Calculated properties

Crystal & Symmetry & Case & Method & Remark & Result & measured \\
\hline
Ta2IrAl5 & C2/m & - & DFT-LDA & - & near-Fermi-level density of states (DOS, window half-width ≈ 0.2 eV) 0.531 states/eV per atom & - \\
Al₂CIn & P6₃/mmc, no. 194 & at 2 GPa & r2SCAN meta-GGA & - & volume per atom 14.5 Å³ per atom & - \\
Ge₂MgPdPt & I-4m2, no. 119 & - & r2SCAN meta-GGA & - & volume per atom 17.9 Å³ per atom & - \\
Al₅Pt₄Ta & P4/mmm, no. 123 & on the lattice of TaNi4Al5 & r2SCAN-L & - & near-Fermi-level density of states (DOS, window half-width ≈ 0.2 eV) 0.290 states/eV per atom & - \\
α-O₃W & P4/ncc, no. 130 & +1.5% uniaxial strain along [001] & vdW-DF3-opt1 & - & theoretical smallest direct gap 1.200 eV & unstrained O3W (P21/c): smallest direct gap = 3.5 eV (direct optical gap, photoelectrochemical) \\
CdSe & I-43m, no. 217 & - & DFT (PBEsol) & - & median ħω of optical transitions 4.350 eV & - \\
MgO₆V₂ & P-31m, no. 162 & - & RPA@r2SCAN & - & E_form -2.42 eV/atom & MgO6V2 (C2/m): formation enthalpy = -2200 kJ/mol (298 K, Kubaschewski's thermochemical tables) \\
Cd₄O₅Sr & C2/m, no. 12 & - & r2SCAN meta-GGA & doubtful: it includes the strain energy of another functional's geometry & E_form -1.58 eV/atom & - \\
Hf3MoCo2Ge3 & Amm2 & - & TASK & - & near-Fermi-level density of states (DOS, window half-width ≈ 0.2 eV) 0.464 states/eV per atom & - \\
Cu₁₅Ni & P-6m2, no. 187 & - & HSE06 hybrid DFT & - & theoretical VBM–CBM gap 0.00 eV & - \\
ordered Cs₀.₅K₀.₅IO₃ & Pm, no. 6 & +1.5% biaxial strain in the (001) plane, other dimensions held & vdW-DF-cx & - & harmonic average of the effective mass of holes over crystal directions 1.153 m₀ & - \\
Cu₂GaY₂ & Cmmm, no. 65 & - & r2SCAN meta-GGA & - & cell parameter a 4.122 angstrom; b-axis length 13.50 angstrom; unit-cell parameter c 3.571 angstrom; volumetric mass density 6.262 g/cm3; mean NN distance 2.690 angstrom & - \\